When In7Sr2 in P-3m1, trigonal is calculated with r2SCAN, the formation energy from the elements is -0.43 eV/atom.
We ran r2SCAN on AgPF6 in Fm-3m and found that its formation energy from the elements is -2.42 eV/atom.
When AlSc2Y in P4/mmm, tetragonal is calculated with r2SCAN, the formation energy from the elements is -0.22 eV/atom.
We ran r2SCAN on Sc2SeS in R3m, rhombohedral and found that its formation energy from the elements is -1.98 eV/atom.
When VBaF6 in P-1, triclinic is calculated with r²SCAN+U, the formation energy from the elements is -3.56 eV/atom.
We ran r2SCAN on VGdO3 in Pnma, orthorhombic and found that its formation energy from the elements is -3.25 eV/atom.
We ran PBEsol on CaCoIn5 in P4/mmm and found that its formation energy from the elements is -0.23 eV/atom.
We ran r²SCAN+rVV10 on dimorphite (As4S3) in Pnma and found that its formation energy from the elements is -0.12 eV/atom.
When magnesium hexafluorostannate in R-3, rhombohedral is calculated with r²SCAN+rVV10, the formation energy from the elements is -3.21 eV/atom.
When CaIn2As2 in P63/mmc is calculated with r²SCAN+rVV10, the formation energy from the elements is -0.77 eV/atom.
We ran r²SCAN+rVV10 on BeZn3Se4 in I-42m, tetragonal and found that its formation energy from the elements is -0.85 eV/atom.
When Co2K4Rb2O5 in P42/mnm, tetragonal is calculated with r²SCAN+rVV10, the formation energy from the elements is -1.37 eV/atom.
When NiBaGe2 in Cmcm, orthorhombic is calculated with r2SCAN, the formation energy from the elements is -0.47 eV/atom.
When NbRu2 in P63/mmc is calculated with r2SCAN, the formation energy from the elements is -0.15 eV/atom.
When AlFeKH6 in P312, trigonal is calculated with r2SCAN, the formation energy from the elements is -0.23 eV/atom.
When Al5Mn in P-62m, hexagonal is calculated with r2SCAN, the formation energy from the elements is -0.09 eV/atom.
When AuGa2 in Fm-3m is calculated with r2SCAN, the formation energy from the elements is -0.22 eV/atom.
When InAsS3 in Cm is calculated with rev-vdW-DF2, the formation energy from the elements is -0.37 eV/atom.
We ran r²SCAN+rVV10 on (CH6N3)(C3H2O5N5)·H2O in P-1, triclinic and found that its formation energy from the elements is -0.39 eV/atom.
We ran r2SCAN on Ga2Ag4Ca in P42/mnm, tetragonal and found that its formation energy from the elements is -0.21 eV/atom.
When tetragonal pentamolybdenum trisilicide is calculated with r2SCAN, the formation energy from the elements is -0.40 eV/atom. Experimentally, Mo5Si3 (I4/mcm) has a formation enthalpy of -305.6 kJ/mol, or -0.3959 eV/atom (298 K, direct synthesis calorimetry).
When CoHfSi in Pnma, orthorhombic is calculated with r2SCAN, the formation energy from the elements is -0.80 eV/atom.
When Ba2HOI in P3m1 is calculated with r²SCAN+rVV10, the formation energy from the elements is -2.00 eV/atom.
When Gd2SrO4 in Pnma, orthorhombic is calculated with r2SCAN, the formation energy from the elements is -3.52 eV/atom.